DFT results

Ge11Si (P3m1, No. 156) by MACE-MPA-0 (machine-learned potential) -> second-order elastic constant C44 38.17 GPa, Poisson's ratio (Hill) 0.258, theoretical Vickers hardness (H_v, empirical model) 6.518 GPa, longitudinal wave speed c_L in a polycrystal 5.165 km/s, S-wave velocity of the polycrystalline material 2.951 km/s, Debye temperature from elastic constants 342.9 K
Sr3O2Se (P-3m1, No. 164), at the lattice parameters of Sr3O2S by GGA-PBEsol -> mean NN distance 2.658 Å, average nearest-neighbor distance at the 6-coordinate Se site 2.937 Å
thiospinel CuV2S4, external pressure of 3 GPa by GGA-PBEsol (remark: doubtful: the run may have ended in a false, metastable or unconverged electronic or spin state) -> N(E) within ~0.4 eV of E_F 0.847 states/eV per atom, spin polarization ratio near the Fermi energy 50.40 %, largest local spin magnetic moment μ_spin 1.113 μ_B
Mn2Sb2O5 (P-3m1) by rev-vdW-DF2 (remark: doubtful) -> N(E) within ~0.2 eV of E_F 0.120 states/eV per atom, spin polarization ratio near the Fermi energy 67.94 %
Zr2CN (R-3m, No. 166) by MS2 -> N(E) within ~0.2 eV of E_F 0.244 states/eV per atom, ⟨v_F⟩ 8.415 10⁵ m/s
cubic ZrO2 (Fm-3m, No. 225), external pressure of 1.5 GPa by PET-OMat-S (machine-learned potential) (remark: without LO-TO splitting) -> top zone-centre optical mode 551 cm⁻¹; vs measured: ZrO2 (monoclinic, P21/c) at ambient pressure: highest zone-centre phonon 753 cm⁻¹ (powder, Raman spectroscopy)
LiCdAuSn (F-43m) by PET-MAD-S 1.6 (machine-learned potential) -> ΔE_f -0.27 eV/atom
SnS2, 2D form by r²SCAN (remark: without LO-TO splitting) -> top zone-centre optical mode 368 cm⁻¹
InSbPAs (Pmm2, No. 25) by GGA-PBEsol -> N(E) within ~0.2 eV of E_F 0.296 states/eV per atom
Mg2Hg3SeTe4 (Imm2, No. 44) by r²SCAN -> ρ_calc 6.130 g/cc, mean NN distance 2.753 Å, a-axis lattice constant 4.586 Å, b-axis lattice constant 22.76 Å, unit-cell edge length c 6.436 Å, average nearest-neighbor distance at the 4-coordinate Mg site 2.789 Å
Na2FeO4 (Cmcm, No. 63) by PET-OMat-S (machine-learned potential) -> volume 14.2 Å³/atom
ScAlN2 (P3m1), at 20 GPa by r²SCAN -> static relative permittivity 38.7